First-principles data

bertrandite (Be4Si2O7(OH)2) was studied in r²SCAN0, where its calculated band gap equals 9.1 eV.

Within LAK, YNiGe3 (space group Cmmm) is found to have an energy of formation of -0.5 eV/atom.

Within r²SCAN, at 300 K with vibrations, EuB6 (space group Pm-3m) is found to have a volume of 10 Å³/atom. Measurements on it find a volume of 10.51 Å³/atom (diffraction).

Within rev-vdW-DF2, Ba4Au3Ge20 (space group Pm-3n) is found to have an energy of formation of -0.4 eV/atom.

Within PBEsol, anglesite (PbSO4) is found to have a volume of 13 Å³/atom.

DyFeO3 orthoferrite was studied in PBEsol, where its lattice constant a equals 5.605 Å, its lattice constant b equals 7.500 Å and its lattice constant c equals 5.201 Å. Experiment gives it a = 5.596, b = 7.629, c = 5.301 Å (293 K, diffraction, on the paper's own axes).

LiF (space group Fm-3m) was studied in PBEsol, where its isotropic shear modulus equals 52.0 GPa, its isotropic Young's modulus equals 126 GPa, its isotropic Poisson's ratio equals 0.209, its elastic constant C11 equals 126 GPa, its elastic constant C12 equals 45.4 GPa and its elastic constant C13 equals 45.4 GPa. When it is measured, the shear modulus is 48.8 GPa, the Young's modulus is 116 GPa (cubic, 293 K, polycrystal average from single-crystal data), the Poisson's ratio is 0.22 (rocksalt, single crystal), the C11 is 111.2 GPa (300 K) and the C12 is 46 GPa (cubic, single crystal, 298 K).

Within r²SCAN with its own U and V, Cs2CuNbSe4 (space group Fddd) (on the r2SCAN+rVV10 structure) is found to have a calculated band gap of 2.2 eV.

Within r²SCAN0, Ni2MnGa (space group Fm-3m) is found to have a spin moment of Ni of 1.07 μB and a spin moment of Mn of 4.08 μB. When it is measured, the ordered moment is 0.24 μB (L2_1, for Ni, extrapolated to 0 K, polarised neutron scattering) and the ordered moment is 2.74 μB (L2_1, for Mn, extrapolated to 0 K, polarised neutron scattering).

rhombohedral CsGeCl3 (space group R3m) was studied in r2SCAN, where its energy of formation equals -1.5 eV/atom.

γ-CuTi-type ZrAg was studied in HSE06, where its volume equals 20 Å³/atom. In the lab, ZrAg (P4/nmm) shows a volume of 19.85 Å³/atom (diffraction).

Within vdW-DF-cx, Fe2P-type Pt2Ge (space group P-62m) is found to have an energy of formation of -0.4 eV/atom.